Computed values

compound, space group, system, measured, theory, remark, result
W3GeSi5, Fmm2, "-3% uniaxial strain along [001], other dimensions held", -, DFT (PBE), -, total energy per atom referenced to zero strain 21.43 meV per atom; uniaxial stress (tension positive) -17.16 GPa
Mg2Zn3O5, Imm2, "-4.5% uniaxial strain along [100], other dimensions held", -, DFT (PBEsol), doubtful, hole effective mass (harmonic mean over directions) 0.825 m0
PbFBr, P4/nmm, -, -, WC, -, calculated min. direct gap 2.466 eV
B1 zinc oxide, -, [110] axis strained uniaxially by +2%, "unstrained ZnO (P63mc): volume = 11.90 Å³/atom (298 K, diffraction)", PW91, -, volume 10.2 Å^3/atom
Ir-Ag compound IrAg3, "Cmmm, no. 65", pressure: 4 GPa, -, optB88-vdW, -, DOS near EF (about ±0.2 eV) 0.592 states/eV per atom; ⟨vF⟩ 5.519 10⁵ m/s
indium sodium oxide InNaO, "P4/mmm, no. 123", -, -, rVV10, -, DOS near EF (about ±0.2 eV) 0.228 states/eV per atom; ⟨vF⟩ 5.479 10⁵ m/s
BaSeS, Cc, -, -, PBE+D3(BJ), doubtful, hole effective mass (harmonic mean over directions) 1.345 m0
beta-CuPd, -, -, volume = 13.34 Å³/atom (diffraction), PET-OMat-S (machine-learned potential), -, volume 13.6 Å^3/atom
cadmium zinc tin oxide CdZnSn2O6, "R3, no. 146", biaxially strained by -0.5% in the (0001) plane, -, DFT (PBEsol), -, volume 12.1 Å^3/atom
Mn-Co-Ni compound Mn2Co3Ni3, "Pmm2, no. 25", sheared by +6.75% between the [100] and [001] axes, -, DFT (r2SCAN), -, net magnetic moment μ 1.71 μ_B/atom
Ag-Cu-Sn compound Ag3Cu3Sn2, "Pmm2, no. 25", sheared by +2.25% between the [010] and [100] axes, -, DFT (PBE), -, mean nearest-neighbour (NN) spacing 2.787 Å; shortest Cu–X distance (X in the first shell) 2.716 Å; longest Cu bond length in the first coordination shell 3.222 Å
SiSn, "Imm2, no. 44", "+2% strain along the [100] axis, no transverse cell relaxation", -, DFT (PBEsol), -, total energy per atom referenced to zero strain 3.674 meV per atom; uniaxial stress (tension positive) 2.179 GPa
ThCr2Si2-type Co2LaP2, -, (100)-layered antiferromagnetic order, "Co2LaP2 (I4/mmm): net moment = 0.184 μB/atom (at 2 K, from Arrott plots of the magnetisation, on a single crystal)", DFT (PBEsol), doubtful, net magnetic moment μ 0.00 μ_B/atom
alpha-quartz silica, -, [0001] axis strained uniaxially by +3%, -, DFT (PBE), doubtful, hole effective mass (harmonic mean over directions) 3.189 m0
BiIn2GaSe6, R3, -, -, DFT (PBEsol), -, calculated band-gap energy 0.65 eV
HfZrCN, "Cm, no. 8", biaxially strained by +2% in the (010) plane, -, DFT (r2SCAN), -, calculated band-gap energy 0.00 eV